Computed values

Calculations on monoclinic HfZrS2Se2 (P2/m) with r²SCAN+D3(BJ) yield a volume per atom of 24.0 Å³ per atom.
With AM05, we obtain for tetragonal HfIn2Al (I-4m2) a volume per atom of 20.1 Å³ per atom.
With r²SCAN, we obtain for tetragonal Fr2CaCl4 (I4/mmm) a volume per atom of 36.9 Å³ per atom.
With r²SCAN, we obtain for monoclinic Sr2In2O2Te3 (C2/m) a volume per atom of 26.1 Å³ per atom.
Calculations on rhombohedral NaSc2BiO6 (R3) with HSE yield a volume per atom of 12.7 Å³ per atom.
With r²SCAN, we obtain for trigonal InAlN2 (P3m1) (at 7.5 GPa) a volume per atom of 12.4 Å³ per atom.
With DFT-LDA, we obtain for tetragonal LaInSc2Te2 (P4mm) a volume per atom of 26.2 Å³ per atom.
With r²SCAN+D3(BJ), we obtain for tetragonal bismuth oxyselenide (I4/mmm) (-0.5% uniaxial strain along [100]) a volume per atom of 18.3 Å³ per atom. When unstrained Bi2O2Se (I4/mmm) is measured, the volume is 18.49 Å³/atom (diffraction).